{"formula": "Mg2Ir2Si", "sg": "P4/mbm", "case": "neutral magnesium vacancy defect, cell size N_atoms = 40", "xc": "r2SCAN meta-GGA", "D(E) averaged from about 0.4 eV below to about 0.4 eV above E_F [states/eV per atom]": 0.330}
{"formula": "Ta2Co3Sn", "sg": "P63/mmc", "xc": "r2SCAN meta-GGA", "volume per atom [Å3/atom]": 14}
{"formula": "Ba2PdCuP2", "sg": "P-6m2", "case": "(11-20) slab, d_slab = 8.3 Å", "xc": "DFT-LDA", "D(E) averaged from about 0.2 eV below to about 0.2 eV above E_F [states/eV per atom]": 0.560}
{"formula": "La6GaSb2", "case": "(10-10) film, about 15 Å thick (on the ordered crystal's own axes)", "xc": "HISS", "workfunction [eV]": 3.0}
{"formula": "alpha-cristobalite SiO2", "case": "neutral oxygen vacancy defect, cell size N_atoms = 24", "xc": "DFT (PBEsol)", "median ħω of optical transitions [eV]": 11.88}
{"formula": "TiNiSi2", "case": "slab cut parallel to the (100) plane, about 11 Å thick, orientation given in the ordered crystal's axes, with hafnium in place of the outermost titanium", "xc": "rev-vdW-DF2", "workfunction [eV]": 4.5}
{"formula": "Cs2TeCl4I2", "sg": "I4/mmm", "case": "(101) slab, d_slab = 18.8 Å", "xc": "DFT (PBEsol)", "E_vac − E_VBM [eV]": 5.7}
{"formula": "Sc2InHf2N5", "sg": "C2/m", "case": "neutral nitrogen vacancy defect (next to 3 Hf and 3 In), pure-element reservoirs, 30-atom supercell", "xc": "DFT (PBEsol)", "energy of formation [eV]": 2.2}
{"formula": "K3PdH5", "sg": "P4/mbm", "case": "strontium dopant on a potassium site (10-fold site), sublattice concentration 1/12", "xc": "MACE-MPA-0 (machine-learned potential)", "substitution energy [eV]": -0.7}
{"formula": "Au5Ag", "sg": "P4/mmm", "case": "neutral Ag vacancy, 24-atom cell", "xc": "DFT (PBEsol)", "D(E) averaged from about 0.4 eV below to about 0.4 eV above E_F [states/eV per atom]": 0.305}
{"formula": "ordered Cd0.8Zn0.2S", "sg": "Imm2", "xc": "r2SCAN meta-GGA", "calculated smallest direct gap [eV]": 1.650}
{"formula": "CaCu2O3", "sg": "Pmmn", "case": "(100) slab, d_slab = 8.1 Å", "xc": "SG4", "remark": "doubtful: it includes the strain energy of another functional's geometry", "surface energy σ [J/m^2]": 0.6}
{"formula": "rhombohedral β-CuCNS", "case": "tungsten dopant on a copper site, sublattice concentration 1/8", "xc": "MS0", "calculated maximum gap around the Fermi energy [eV]": 0.361, "calculated E_LUMO − E_HOMO [eV]": 0.300, "experiment": "undoped CuCNS (beta, hexagonal (rhombohedral), R3m): band gap 3.6 eV (powder, UV-visible absorption)"}
{"formula": "Ti2Cr2GaS8", "sg": "Imm2", "case": "Se substituting for S (next to 2 Cr, 1 Ga and 1 Ti), 1 in 16", "xc": "r2SCAN meta-GGA", "length of lattice vector a [Å]": 7.056, "unit cell dimension b [Å]": 7.113, "unit cell dimension c [Å]": 9.911, "average distance from the dopant site to its 4 nearest neighbors [Å]": 2.545, "ΔV/V (per-atom volumes) [%]": 1.360}
{"formula": "NbW4", "sg": "C2/m", "case": "(100) slab, d_slab = 6.5 Å", "xc": "HSE03", "D(E) averaged from about 0.2 eV below to about 0.2 eV above E_F [states/eV per atom]": 0.858}
{"formula": "TiF", "sg": "R-3m", "case": "sheet, 1 layer", "xc": "rVV10", "D(E) averaged from about 0.2 eV below to about 0.2 eV above E_F [states/eV per atom]": 0.363}